DFT results

At the PBE+U level, CsMn4O5F (space group P-4m2) shows an atomic volume of 14 A^3/atom.
According to EAM (force field), γ-AlTi (space group P4/mmm) (uniaxial [110] strain of +0.75%) has an atomic volume of 17 A^3/atom.
At the BEEF-vdW level, AlV₃ (space group Pm3̄n) (ε_biax = +0.5% in the (001) plane) shows an atomic volume of 14 A^3/atom.
According to r²SCAN+D3(BJ), C6I2N4Te2 (space group P21/c) (at 6 GPa) has an atomic volume of 14 A^3/atom.
According to HSE12, Zn₄CoMn (space group Immm) has an atomic volume of 14 A^3/atom.
According to SevenNet-0 (machine-learned potential), Heusler GaFe₂Ti has an atomic volume of 12 A^3/atom. Experimentally, it has a volume of 12.54 Å³/atom (diffraction).
At the r2SCAN meta-GGA level, Ga₂Pt₂ScAg (space group P3̄m1) shows an atomic volume of 17 A^3/atom.
At the HSE06 hybrid DFT level, Fe₃Se₄ (space group Fd3̄m) (remark: not the ground state) shows an atomic volume of 22 A^3/atom. When Fe3Se4 (C2/m) is measured, the volume is 17.70 Å³/atom (diffraction).
At the r2SCAN meta-GGA level, GaInAg₂Pt₄ (space group P4/mmm) shows an atomic volume of 16 A^3/atom.
At the AM05 level, CrPt5P (space group P4/mmm) (spins parallel) shows an atomic volume of 15 A^3/atom.
At the rMS-RPBEl level, Al₅Pt₄Ge (space group Cmmm) shows an atomic volume of 15 A^3/atom.
According to SG4, Cd₂SeTe (space group P3m1) has an atomic volume of 31 A^3/atom.
According to r2SCAN meta-GGA, Co₄Hf₃Ge₄ (space group Immm) has an atomic volume of 14 A^3/atom.
According to PET-MAD-S 1.6 (machine-learned potential), KLi₂ICl₂ (space group I4̄2m) has an atomic volume of 27 A^3/atom.
At the r2SCAN meta-GGA level, Rh₂NiHf₃ (space group P4/mmm) shows an atomic volume of 17 A^3/atom.
At the DFT (PBEsol) level, CdMgSe₂ (space group Amm2) shows an atomic volume of 28 A^3/atom.